Calculated properties

Nb2P4O15 (P21, no. 4) by DFT-r2SCAN => band gap Eg neglecting spin-orbit coupling (r2SCAN) 4.12 eV
GaPO3Se (P1, no. 1) by DFT-HSE06 => calculated E_gap 4.29 eV
SnN2 (Pa-3) by DFT-r2SCAN => slope of Eg versus pressure 39.5 meV/GPa, calculated dE_g/d ln V -8.34 eV, calculated hydrostatic deformation potential of the lowest direct gap (dE/d ln V) -9.28 eV, modulus of hydrostatic compression 211 GPa [experiment: bulk modulus 219 GPa]
Y8Si3Te3S (R-3m, no. 166) by r²SCAN+rVV10 => NN Y–Si separation 2.83 Å, NN Y–S separation 2.89 Å, NN Y–Te separation 3.09 Å
PdAu2Ga3 (Pmc21, no. 26) by DFT-r2SCAN (remark: metallic, and in good metals electrons carry most of the heat) => K/G 3.07, longitudinal speed of sound 3.81 km/s, transverse sound velocity 1.81 km/s, average elastic wave velocity vm 2.04 km/s, ΘD 237 K, minimum lattice thermal conductivity κ_min 0.63 W m-1 K-1
Ti6RhP2 (P-62m, no. 189) by DFT-r2SCAN => ε2 at 0.5 eV excluding the intraband (Drude) term 76, ε2 at 0.75 eV excluding the intraband (Drude) term 43, ε2 at 1 eV excluding the intraband (Drude) term 35, ε2 at 1.25 eV excluding the intraband (Drude) term 38, ε2 at 1.5 eV excluding the intraband (Drude) term 38, ε2 at 2 eV excluding the intraband (Drude) term 25
SrC8 (P6/mmm) by DFT-r2SCAN => formation energy per atom -0.06 eV/atom
Ti2MnIr2AgAl2 (P-4m2, no. 115) by DFT-r2SCAN => main component Vzz of the EFG tensor at Ti -1.01 ×10²¹ V/m², quadrupole asymmetry parameter for titanium 0.84, magnitude of e²qQ/h at the Ti site 6.04 MHz, max. NQR freq. (Ti) 1.20 MHz, main component Vzz of the EFG tensor at Mn -0.93 ×10²¹ V/m², quadrupole asymmetry parameter for manganese 0.00
zeta-diiron carbide by DFT-r2SCAN => μ_Fe 1.97 μ_B, μ_C -0.16 μ_B
RbCr3O8 (C2/m, no. 12) by r²SCAN+U => modulus of rigidity (G) 20.4 GPa, elastic modulus (E) 50.4 GPa, Poisson's ratio 0.24, density 3.28 g/cm3, modulus of hydrostatic compression 24.8 GPa, AU 1.7
Ti3PdO (Pm-3m, no. 221) by DFT-r2SCAN => ε2 at 0.5 eV excluding the intraband (Drude) term 60, ε2 at 0.75 eV excluding the intraband (Drude) term 42, ε2 at 1 eV excluding the intraband (Drude) term 35, ε2 at 1.25 eV excluding the intraband (Drude) term 32, ε2 at 1.5 eV excluding the intraband (Drude) term 31, ε2 at 2 eV excluding the intraband (Drude) term 20
Mg3AgAl3Ge2 (P-62m, no. 189) by DFT-r2SCAN => free-carrier plasma energy without interband screening 4.32 eV, lowest plasmon excitation energy 14.84 eV, solar-weighted absorptance of an optically thick sample 39 %, VLT (10 nm film) 12 %, width of the hyperbolic frequency range 0.00 eV, average interband ε₂ between 800 and 2500 nm 26
Ba2ZnF6 (P21/c, no. 14) by DFT-r2SCAN => average Ba Bader charge 1.73 e, average Zn Bader charge 1.47 e, average F Bader charge -0.82 e
La2NiSi3 (Fmmm, no. 69) by DFT-r2SCAN => modulus of rigidity (G) 64.9 GPa, elastic modulus (E) 158 GPa, Poisson's ratio 0.22, density 5.51 g/cm3, modulus of hydrostatic compression 93.7 GPa, AU 0.08
γ-dicalcium silicate (Pnma, no. 62) by DFT-r2SCAN => electron effective mass along the b axis 0.57 m_e, electron effective mass along [100] 0.57 m_e, effective mass of electrons along the crystallographic c axis 0.68 m_e
Ca3In2Bi4 (Pnnm, no. 58) by r²SCAN+rVV10 => plasma frequency 0.45 eV, vF,rms 2.89 ×10⁵ m/s, ρ0 × λ 748 ×10⁻¹⁶ Ω m², ωp,min 0.44 eV, Drude plasma energy (maximum over directions) 0.47 eV, product of bulk resistivity and mean free path (ρ0λ) along the optimal axis 738 ×10⁻¹⁶ Ω m²